Computed values

* ordered NiGe0.5Si0.5 (P2_1/m), (001) plane strained biaxially by -1.2%: MACE-MPA-0 (machine-learned potential) volume per atom 13 Å^3/atom
* D022 tantalum trialuminide: DFT-PBEsol volume per atom 16 Å^3/atom [observed: volume 15.75 Å³/atom (293 K, diffraction)]
* L10 PtPd, (001) plane strained biaxially by -0.5%: rVV10 volume per atom 16 Å^3/atom
* B82 Ni2In: DFT-PBE volume per atom 14 Å^3/atom [observed: volume 12.97 Å³/atom (diffraction)]
* LuFeC2 (Amm2): DFT-PBE volume per atom 12 Å^3/atom
* C2 Si1 Ti1 (P6_3mc): DFT-PBEsol volume per atom 12 Å^3/atom
* Al1 Be4 Cu1 (F-43m), (110) plane strained biaxially by -3%: CHGNet 0.3.0 (machine-learned potential) volume per atom 9 Å^3/atom
* stannite-type CuZn2GaSe4: PET-OMat-S (machine-learned potential) volume per atom 23 Å^3/atom
* Hf1 Mo2 N3 (P-6m2), (0001) plane strained biaxially by +2.4%: PET-MAD-S 1.6 (machine-learned potential) volume per atom 11 Å^3/atom
* phenacite-type germanium nitride: MACE-MPA-0 (machine-learned potential) volume per atom 13 Å^3/atom
* Hf1 S4 Sn1 (Imma), (010) plane strained biaxially by -2.25%: MACE-MPA-0 (machine-learned potential) volume per atom 23 Å^3/atom
* ordered Zr0.5Ti0.5Mo2N3 (P-3m1): PET-OMAD-S (machine-learned potential) volume per atom 10 Å^3/atom
* cubic BTO (Pm-3m): DFT-r2SCAN volume per atom 13 Å^3/atom [observed: volume 12.87 Å³/atom (diffraction)]
* hcp Cu (P63/mmc), +1.5% biaxial strain in the (10-10) plane: MEAM (force field) volume per atom 12 Å^3/atom [observed: unstrained Cu (Fm-3m): volume 11.50 Å³/atom (diffraction)]
* ordered Sr0.5Ca0.5Hf0.5Zr0.5O3 (F-43m), at 3 GPa: DFT-PBEsol volume per atom 14 Å^3/atom
* O1 Ti3 (P312), (0001) plane strained biaxially by -1%: CHGNet 0.3.0 (machine-learned potential) volume per atom 14 Å^3/atom [observed: unstrained O1 Ti3 (P-31c): volume 13.72 Å³/atom (diffraction)]